- InGaBP$_3$ in No. 156: PBE+D3 atomic volume 19.2 Å3/atom
- zinc-blende GaAs in No. 216: DFT (PBE) atomic volume 24.0 Å3/atom [expt.: volume 22.59 Å³/atom (diffraction)]